{"formula": "SrAgTiTaO6", "sg": "P21", "case": "no spin", "xc": "r²SCAN", "volume per atom [A^3/atom]": 12.1}
{"formula": "MnNi3", "sg": "P63/mmc", "xc": "r²SCAN", "volume per atom [A^3/atom]": 11.2, "experimental value": "MnNi3 (Pm-3m): volume = 11.60 Å³/atom (diffraction)"}
{"formula": "Be3SeS2", "sg": "Pmn21", "xc": "HSE", "volume per atom [A^3/atom]": 15.2}
{"formula": "CuNiVO4", "sg": "P4122", "xc": "r²SCAN+U", "volume per atom [A^3/atom]": 10.2}
{"formula": "thallium magnesium trifluoride", "sg": "P63/mmc", "xc": "r²SCAN", "volume per atom [A^3/atom]": 14.1}
{"formula": "RuIrTe4", "sg": "P21/c", "xc": "r²SCAN", "volume per atom [A^3/atom]": 22.5}
{"formula": "BaPbAl4O2(BO3)4", "sg": "P21/m", "xc": "r²SCAN", "volume per atom [A^3/atom]": 12.6}
{"formula": "CuCo2O4H", "sg": "P321", "xc": "r²SCAN+U", "volume per atom [A^3/atom]": 8.8}
{"formula": "Bi2Cr5O18", "sg": "C2", "xc": "r²SCAN+rVV10", "volume per atom [A^3/atom]": 15.0}
{"formula": "Hf3Sn2O8", "sg": "Pc", "xc": "r²SCAN", "volume per atom [A^3/atom]": 14.0}
{"formula": "KInS2", "sg": "R-3m", "xc": "r²SCAN", "volume per atom [A^3/atom]": 24.0, "experimental value": "KInS2 (C2/c): volume = 27.91 Å³/atom (diffraction)"}
{"formula": "Ba2La14Al4O5Te2", "sg": "I4/mmm", "xc": "r²SCAN+rVV10", "volume per atom [A^3/atom]": 26.8}
{"formula": "Mg12TcAs5N18", "sg": "Cm", "xc": "r²SCANh", "volume per atom [A^3/atom]": 12.0}
{"formula": "PbZn8Ge3O16", "sg": "P2", "xc": "r²SCAN", "volume per atom [A^3/atom]": 10.9}
{"formula": "Ag8Al6RhHfF32", "sg": "P-1", "xc": "r²SCAN", "volume per atom [A^3/atom]": 12.6}
{"formula": "phosphorus(V) sulfide", "sg": "P-1", "xc": "r²SCAN+D4", "volume per atom [A^3/atom]": 25.4}